Simulation summary

As measured, unstrained MnSi (cubic B20, P213) has an ordered moment of 0.4 μB (for Mn, 0 K). According to LDA, FeSi-type manganese monosilicide (-1% (001) biaxial strain) has a DOS within ~0.2 eV of E_F of 0.895 states/eV per atom, an electron spin polarization in an energy window around E_F of -16.84 % and a largest atomic spin magnetic moment of 0.748 Bohr magnetons. At the GGA-PBE level, NbHfN₂ [C2/m] (-1.2% uniaxial deformation along [100]) shows an a-axis length of 12.09 Å, a cell length b of 3.073 Å, a c of 5.320 Å, a ρ of 11.12 g cm⁻³, an avg. NN distance r_NN of 2.218 Å and a smallest first-neighbour distance of hafnium of 2.229 Å.